Calculated properties

Crystal & Symmetry & System & Method & Calculated band gap [eV] & measured \\
\hline
PtPdAu2 & P2/m & +1.5% uniaxial strain along [001] & GGA-PBE & 0.00 & - \\
ordered Ga0.5Al0.5N & P3m1 & P3m1 order with 25% unlike pairs & HSE06@PBE & 3.88 & - \\
cubic perovskite PbTiO3 & - & - & GW (G₀W₀@PBE) & 3.04 & - \\
CdMnTe2 & Cm & - & LDA (VWN) & 0.79 & CdMnTe2 (alloy, F-43m): band gap 2.2 eV (293 K, optical absorption edge) \\
Zn5S3SeTe & Imm2 & -1.5% biaxial strain in the (001) plane, other dimensions held & GGA-PBEsol & 1.11 & - \\
Al3Ta3C4 & P-3m1 & at 5 GPa & GGA-PBEsol & 0.00 & - \\
MgZnSi2O6 & Pmc21 & - & HSE06@PBE & 6.37 & - \\
GaAlBN3 & Cm & - & HSE06@PBE & 2.83 & - \\
SnTi2CGe2 & P3m1 & - & rev-vdW-DF2 & 0.00 & - \\
Pt5Ni3Ge2Si6 & Pm & +2.25% uniaxial strain along [100], other dimensions held & r²SCAN & 0.00 & - \\
Y2TaNbO8 & P2 & - & HSE06@PBE & 5.55 & - \\
Si & I-43m & +1.2% uniaxial strain along [001] & GLLB-SC & 2.16 & unstrained Si (phase not stated): band gap 1.1 eV (indirect, bulk) \\
rock-salt BaTe & Fm-3m & - & GGA-PBE & 1.65 & - \\
Bi3SbSe6 & - & 2D form & GGA-PBE & 0.71 & - \\
CaSrTi2O6 & Amm2 & -2% biaxial strain in the (001) plane & PBE0 & 4.36 & - \\
Sr2ZrTiO6 & P4/mmm & - & GGA-PBE & 2.32 & - \\